DFT results

AlInSb2 in Pna21 | r2SCAN+rVV10 | volume: 31.7 Å³ per atom
VYBa2O6 in Fm-3m | DFT (r2SCAN) | volume: 14.1 Å³ per atom
Zn2I3Br3 in C2 | r2SCANh | volume: 37.6 Å³ per atom
WTaTiMg2N5 in P63mc | DFT (r2SCAN) | volume: 9.9 Å³ per atom
Be2ZnS3 in Cmc21 | hybrid DFT (HSE06) | volume: 16.0 Å³ per atom
Pt3BeS4 in P42/mmc | DFT (r2SCAN) | volume: 17.7 Å³ per atom
SnInAgSe4 in I-4 | r2SCAN+rVV10 | volume: 27.7 Å³ per atom
Ti12La2Ba9O36 in P3m1 | DFT (r2SCAN) | volume: 12.9 Å³ per atom
TaW2B in Cmcm | DFT (PBEsol) | volume: 13.4 Å³ per atom
monoclinic GaInO3 | DFT (r2SCAN) | volume: 12.3 Å³ per atom; vs experimental value: GaInO3 (P63/mmc): volume = 11.42 Å³/atom (diffraction)
Ti3MgN4 in Pm-3m | DFT (r2SCAN) | volume: 9.5 Å³ per atom
SnYS2 in R-3m | r2SCAN+rVV10 | volume: 27.4 Å³ per atom
Ga2ZnGeN4 in I-42m | DFT (r2SCAN) | volume: 11.4 Å³ per atom
Mo3KSe3 in P63/m | DFT (r2SCAN) | volume: 23.5 Å³ per atom
GaV4N3 in P63/mmc | DFT (r2SCAN) | volume: 9.8 Å³ per atom
CuBO3 in Pnma | r2SCAN+U | volume: 12.7 Å³ per atom